* RbMg3CdP3 (Pmm2): DFT-PBEsol effective mass of electrons 0.37 m_e
* ZnAl2SnN4 (zinc aluminum tin nitride) (No. 6), +2% biaxial strain in the (001) plane: DFT-PBEsol E_strained − E_unstrained 9.334 meV atom⁻¹, ⟨σ_∥⟩ (tension positive) 6.526 GPa
* Mg3Al2Se6 (R3): DFT (r2SCAN) formation energy -1.24 eV atom⁻¹
* Ir-Pt-Ni-Al compound IrPtNi2Al4 (No. 166): DFT-PBEsol cell volume per atom 12.9 Å3/atom
* alpha-tin(II) selenide, +3.38% shear strain between [010] and [001]: r2SCANh calculated smallest direct gap 1.541 eV; vs measured: unstrained SnSe (Pnma): smallest direct gap = 1.3 eV (bulk)
* Li3PSSe3 (No. 8): DFT-PBEsol static relative permittivity 8.1
* Sc-Pt-Ni-Ga compound ScPtNiGa (No. 186): DFT (LDA) calculated band gap E_g 0.00 eV
* Ca2BiInS5 (calcium bismuth indium sulfide) (No. 36), at 2 GPa: DFT (r2SCAN) cell volume per atom 22.8 Å3/atom
* C10H14O4Pt (No. 2), at 3 GPa: rVV10 cell volume per atom 8.0 Å3/atom; vs measured: C10H14O4Pt (P-1) at ambient pressure: volume = 9.54 Å³/atom (200 K, diffraction)
* ordered Hg0.5Zn0.5Se (No. 8): DFT-PBEsol cell volume per atom 25.6 Å3/atom
* SrAg2AlSe4 (strontium silver aluminum selenide) (No. 23): PET-OMat-S (machine-learned potential) lowest zone-center optical phonon frequency (negative if imaginary) 44.42 cm-1
* PbFI, sheet, +1% uniaxial strain in its plane, at right angles to a shortest lattice vector: N12-SX valence band maximum below the vacuum level 7.01 eV